DFT results

1. ScAlO3 (scandium aluminate) (Cm, monoclinic): DFT (PBEsol) average volume per atom 11 Å3/atom; vs lab value: ScAlO3 (Pnma): volume = 9.30 Å³/atom (diffraction)
2. NaPbVO4 (Pnma, orthorhombic): PBE+U average volume per atom 16 Å3/atom
3. SnTe2 (tin ditelluride) (Fd-3m, cubic): DFT-LDA average volume per atom 30 Å3/atom
4. InGaAlP3 (Cm): PET-OMAD-S+D3(BJ) (machine-learned potential) average volume per atom 21 Å3/atom
5. AlGa3Sb4 (P-43m, cubic): DFT (PBE) average volume per atom 30 Å3/atom
6. B20 manganese monosilicide (P2_13, cubic), -1.2% uniaxial strain along [110]: DFT (PBEsol) average volume per atom 11 Å3/atom; vs lab value: unstrained MnSi (P213): volume = 11.82 Å³/atom (diffraction)
7. CsRbPb2Sn2O7 (P3, trigonal), +1% uniaxial strain along [1-100]: PET-MAD-S 1.6 (machine-learned potential) average volume per atom 22 Å3/atom
8. fcc iridium (Fm-3m, cubic): DFT (PBE) average volume per atom 15 Å3/atom; vs lab value: volume = 14.15 Å³/atom (diffraction)
9. ZrPtSi2 (Pmc2_1, orthorhombic): PET-MAD-S 1.6 (machine-learned potential) average volume per atom 17 Å3/atom
10. MgZnO2 (Pm, monoclinic), +2% biaxial strain in the (010) plane: DFT (PBE) average volume per atom 13 Å3/atom
11. AgCuAl2 (Imm2): PET-OMat-S (machine-learned potential) average volume per atom 15 Å3/atom
12. rock-salt SnSe (Fm-3m), +1.5% uniaxial strain along [001]: DFT-LDA average volume per atom 27 Å3/atom; vs lab value: unstrained SnSe (Fm-3m): volume = 27.27 Å³/atom (diffraction)
13. WMo3 (P2/m), +1.5% uniaxial strain along [100]: rVV10 average volume per atom 16 Å3/atom
14. InGa3As2Sb2 (P3m1, trigonal), +1.6% biaxial strain in the (0001) plane: PET-MAD-S 1.6 (machine-learned potential) average volume per atom 28 Å3/atom
15. tetragonal WSi2 (I4/mmm): rSCAN average volume per atom 13 Å3/atom; vs lab value: volume = 13.48 Å³/atom (diffraction)
16. RbCdClI2 (P4/mmm, tetragonal), at 4 GPa: DFT (PBE) average volume per atom 34 Å3/atom